BaPbTi2O6 (space group Fm-3m), at 8 GPa | DFT (PBEsol) | atomic volume: 12 Å³ per atom
intermetallic Fe2Ni (space group P-3m1), +2% (0001) biaxial strain | EAM (force field) | atomic volume: 12 Å³ per atom
intermetallic NbNiAl2 (space group I-4m2) | DFT (PBEsol) | atomic volume: 14 Å³ per atom
quartz (SiO2) (space group P3221), +1% (0001) biaxial strain | DFT (PBE) | atomic volume: 14 Å³ per atom; vs observed: unstrained SiO2 (P3221): volume 12.55 Å³/atom (diffraction)
manganese tin nitride MnSnN2 (space group C2/m), +0.8% (010) biaxial strain | DFT (PBE) | atomic volume: 12 Å³ per atom
ordered Si0.5Ge0.5 (space group Pmma) | DFT-LDA | atomic volume: 21 Å³ per atom
Cd5S3Se2 (space group I-4m2) | r2SCAN meta-GGA | atomic volume: 27 Å³ per atom
ordered YIn0.5Ga1.5N3 (space group P31m), -3% (0001) biaxial strain | DFT (PBEsol) | atomic volume: 14 Å³ per atom
ordered Mg0.2Zn0.8O (space group Cm), -0.5% (100) biaxial strain | DFT (PBEsol) | atomic volume: 12 Å³ per atom
yttrium titanium germanide YTiGe (space group P4/nmm), +1.2% (001) biaxial strain | MACE-MPA-0 (machine-learned potential) | atomic volume: 21 Å³ per atom; vs observed: unstrained YTiGe (P4/nmm): volume 20.85 Å³/atom (diffraction)
ZnCd2STe2 (space group Imm2) | PET-OMat-S+D3(BJ) (machine-learned potential) | atomic volume: 29 Å³ per atom
indium tin telluride InSnTe2 (space group P4/mmm) | DFT-LDA | atomic volume: 29 Å³ per atom
B20 FeSi, +1% (111) biaxial strain | SevenNet-l3i5 (machine-learned potential) | atomic volume: 11 Å³ per atom
CuPt-type AgPd | MACE-MPA-0 (machine-learned potential) | atomic volume: 16 Å³ per atom
CuPt-type GaAs0.5Sb0.5 | PET-MAD-S 1.6 (machine-learned potential) | atomic volume: 26 Å³ per atom
La4Se3S2O2 (space group Amm2) | DFT (PBE) | atomic volume: 26 Å³ per atom
wurtzite CdSe (space group P63mc), ε_[0001] = +1.5%, uniaxial | DFT (PBEsol) | atomic volume: 28 Å³ per atom; vs observed: unstrained CdSe (P63mc): volume 28.05 Å³/atom (diffraction)
ordered TaAs0.5P0.5 (space group Imm2), +1.6% (100) biaxial strain | MACE-MPA-0 (machine-learned potential) | atomic volume: 17 Å³ per atom
ordered Sn0.25Si0.25Ge0.5 (space group R3m), -1% (0001) biaxial strain | GFN1-xTB (tight binding) | atomic volume: 25 Å³ per atom
rutile VO2 (space group P42/mnm) | DFT (PBEsol) | atomic volume: 10 Å³ per atom; vs observed: volume 9.77 Å³/atom (diffraction)
half-Heusler NiYSb | DFT (PBEsol) | atomic volume: 21 Å³ per atom; vs observed: volume 20.96 Å³/atom (diffraction)
cadmium tin oxide CdSnO3 (space group R32) | DFT (PBEsol) | atomic volume: 13 Å³ per atom
MoAsI (space group P-6m2), pressure: 1.5 GPa | rev-vdW-DF2 | atomic volume: 21 Å³ per atom
YGa3O6 (space group R3), -2% biaxial strain in the (0001) plane | GFN1-xTB (tight binding) | atomic volume: 10 Å³ per atom